We ran PET-OMAD-S (machine-learned potential) on B2 ScRu in Pm-3m and found that its average volume per atom is 15.8 A^3/atom. Experimentally, it has a volume of 16.43 Å³/atom (diffraction).
When CaAgAuIn in F$\bar{4}$3m, no. 216 is calculated with HSE06, the average volume per atom is 21.7 A^3/atom.
When MgLa$_2$SiO$_6$ in R$\bar{3}$, no. 148 is calculated with PET-OMat-S (machine-learned potential), the average volume per atom is 11.3 A^3/atom.
When Zn$_4$Hg$_3$S$_6$Se in R3m, no. 160 (under an applied pressure of 1 GPa) is calculated with Stillinger-Weber (force field), the average volume per atom is 22.0 A^3/atom.
When Sc$_3$Ti$_3$In$_2$ in Amm2, no. 38 is calculated with PBEsol, the average volume per atom is 19.7 A^3/atom.
We ran PET-OMat-S (machine-learned potential) on VNb$_5$N$_3$ in Cm, no. 8 and found that its average volume per atom is 13.3 A^3/atom.
When SnSiGe2 in R3m (at 1 GPa) is calculated with PET-OMAD-S (machine-learned potential), the average volume per atom is 24.3 A^3/atom.
We ran rMS-RPBEl on FrRbKNaOBr$_2$ in Imm2, no. 44 and found that its average volume per atom is 36.9 A^3/atom.